Calculations on La3Se4 in I-43d with hybrid DFT (HSE06) yield a magnetic moment of 0.0 μ_B/atom. With BLYP, we obtain for A15 Nb3Ge in Pm-3n a magnetic moment of 0.0 μ_B/atom. With revPBE+D3, we obtain for MoPt2-type Pt2V in Immm a magnetic moment of 0.0 μ_B/atom. As measured, Fe (Im-3m) has a saturation moment per atom of 2.2 μB (bcc). With HSE06+D3, we obtain for ferrite (Fe) a magnetic moment of 2.9 μ_B/atom. Measurements on FeSi (phase not stated) find a saturation moment per atom of 0.1 μB (5 K, disordered alloy, per Fe atom, magnetisation measurements). With BLYP, we obtain for naquite (FeSi) a magnetic moment of 0.0 μ_B/atom. Calculations on Cu3Ba2O4Cl2 in I4/mmm with r²SCAN+D4 yield a magnetic moment of 0.1 μ_B/atom. Calculations on Mn2Ti Laves phase with PBE0 yield a magnetic moment of 0.0 μ_B/atom. With DFT (r2SCAN), we obtain for Cr2GeC MAX phase in P63/mmc (remark: in its own antiferromagnetic order) a magnetic moment of 0.0 μ_B/atom. With PBE+U, we obtain for rutile NiF2 in P42/mnm (remark: in its own antiferromagnetic order) a magnetic moment of 0.0 μ_B/atom. With r²SCAN+D4, we obtain for eta-carbide-type Ni2Ti4O a magnetic moment of 0.4 μ_B/atom. Calculations on CeTe3 in Cmcm with optB86b-vdW yield a magnetic moment of 0.2 μ_B/atom. Calculations on manganocolumbite (Nb2MnO6) with r²SCAN0 (remark: in its own antiferromagnetic order) yield a magnetic moment of 0.0 μ_B/atom. As measured, CrAs (zincblende, F-43m) has a saturation moment per atom of 1.5 μB (film, 300 K, epitaxial on GaAs(001), field in plane, SQUID magnetometry). With r²SCANh, we obtain for CrAs in Pnma (remark: in its own antiferromagnetic order) a magnetic moment of 0.0 μ_B/atom. Calculations on Ni3B2O6 in Pnnm with PBE+U (remark: in its own antiferromagnetic order) yield a magnetic moment of 0.0 μ_B/atom. With hybrid DFT (HSE06), we obtain for Heusler Pd2TiSn in Fm-3m a magnetic moment of 0.1 μ_B/atom. With HSE06+D3, we obtain for MnNa2Ge2Se6 in I4/mcm (remark: D3 may have made this false; in its own antiferromagnetic order) a magnetic moment of 0.0 μ_B/atom.